Calculated properties

Q: What does DFT (PBEsol) give for Nb3Ta3Te2 (R32) (1:1 superlattice)?
A: The ΔH_f is -0.11 eV per atom.

Q: What does r2SCAN meta-GGA give for Pb2Pd2SeS (P21) (4:4 superlattice)?
A: The ΔH_f is -0.42 eV per atom.

Q: What does r2SCAN+rVV10 give for CoFeLa4Ba2 (R3m) (2:2 superlattice)?
A: The ΔH_f is 0.22 eV per atom.

Q: What does HSE06 hybrid DFT give for SnSr6SiO2 (P4/mmm) (2:2 superlattice)?
A: The ΔH_f is -1.45 eV per atom.

Task: estimate the r2SCAN meta-GGA result for Ti3Ta3Ge2 (R-3) (2:2 superlattice).
Answer: ΔH_f -0.31 eV per atom

Q: What does SevenNet-0 (machine-learned potential) give for SrO4 (P2/m) (remark: doubtful: it relaxed to a cell whose proportions differ from the given one's by over 8%)?
A: The ΔH_f is -1.11 eV per atom.

Q: What does MACE-MPA-0 (machine-learned potential) give for B2 RhAl (Pm-3m)?
A: The ΔH_f is -1.11 eV per atom.
Experimentally, RhAl (Pm-3m) has a formation enthalpy of -212.7 kJ/mol (powder, direct synthesis calorimetry).

Task: estimate the HSE06 hybrid DFT result for Pt2Mo-type Ni2Mo (Immm).
Answer: ΔH_f 0.06 eV per atom

Q: What does r2SCAN meta-GGA give for Cu2Ni2Sr2SiGe (P3m1) (1:1 superlattice)?
A: The ΔH_f is -0.39 eV per atom.

Q: What does RPA@r2SCAN give for NiCoMo2 (Pmm2)?
A: The ΔH_f is 0.05 eV per atom.

Q: What does r2SCAN meta-GGA give for CoIrMo2 (I4/mmm)?
A: The ΔH_f is -0.07 eV per atom.

Q: What does PET-OMat-S (machine-learned potential) give for NiRuAl3 (Cmmm) (1 + 1 superlattice)?
A: The ΔH_f is -0.57 eV per atom.

Q: What does r2SCAN meta-GGA give for GdNiGe (P63/mmc) (remark: doubtful: it includes the strain energy of another functional's geometry)?
A: The ΔH_f is -0.73 eV per atom.

Task: estimate the rSCAN result for GaTi2Sc2Ge (P4mm) (1:1 superlattice).
Answer: ΔH_f -0.68 eV per atom

Task: estimate the DFT (PBEsol) result for MgHfNbC (P2/m) (1 + 1 superlattice).
Answer: ΔH_f -0.40 eV per atom

Task: estimate the HSE06 hybrid DFT result for Ti2AgAu (P2/m) (2 + 2 superlattice).
Answer: ΔH_f -0.21 eV per atom

Q: What does RPA@r2SCAN give for Nb5Ta (P-3m1)?
A: The ΔH_f is -0.01 eV per atom.

Task: estimate the r2SCAN meta-GGA result for FeCo4 (R-3m).
Answer: ΔH_f -0.02 eV per atom

Task: estimate the DFT (PBEsol) result for BiBaN3 (Pm-3m).
Answer: ΔH_f 0.78 eV per atom

Q: What does HSE06+D3(BJ) give for NbTaS4 (P-3m1) (2:2 superlattice)?
A: The ΔH_f is -1.24 eV per atom.

Task: estimate the vdW-DF2 result for CoSr2Ge (R3m) (remark: doubtful: it includes the strain energy of another functional's geometry).
Answer: ΔH_f -0.26 eV per atom

Task: estimate the DFT (PBEsol) result for AlScZr (P3m1) (2:2 superlattice).
Answer: ΔH_f -0.34 eV per atom

Task: estimate the PET-MAD-S 1.6 (machine-learned potential) result for AuTiGeSi (P4/nmm).
Answer: ΔH_f -0.24 eV per atom

Task: estimate the RPA@r2SCAN result for BaGe2 (P-3m1).
Answer: ΔH_f -0.56 eV per atom

Task: estimate the HSE06 hybrid DFT result for ScZrLaSi (Amm2) (1:1 superlattice) (remark: doubtful: it includes the strain energy of another functional's geometry).
Answer: ΔH_f -0.47 eV per atom

Q: What does TM give for Ni3C (R-3c) (remark: doubtful: it includes the strain energy of another functional's geometry)?
A: The ΔH_f is 0.04 eV per atom.
Measurements on Ni3C (hexagonal, R-3c) find a formation enthalpy of 36 kJ/mol, or 0.0933 eV/atom (298 K).

Task: estimate the DFT-LDA result for NiGe2 (Pnnm) (remark: doubtful: it includes the strain energy of another functional's geometry).
Answer: ΔH_f -0.20 eV per atom

Task: estimate the r2SCAN meta-GGA result for Cu2ScLuSi2 (P-3m1) (1:1 superlattice).
Answer: ΔH_f -0.68 eV per atom

Task: estimate the HSE06 hybrid DFT result for CsBrCl2 (R-3m).
Answer: ΔH_f -1.14 eV per atom

Task: estimate the LAK result for Hf4CN2 (I-4m2) (remark: doubtful: it includes the strain energy of another functional's geometry).
Answer: ΔH_f -1.33 eV per atom

Task: estimate the RPA@PBEsol result for Ni2MnNb (I4/mmm) (remark: doubtful: it includes the strain energy of another functional's geometry).
Answer: ΔH_f -0.15 eV per atom

Task: estimate the r2SCAN meta-GGA result for CoNiZr4 (I422).
Answer: ΔH_f -0.25 eV per atom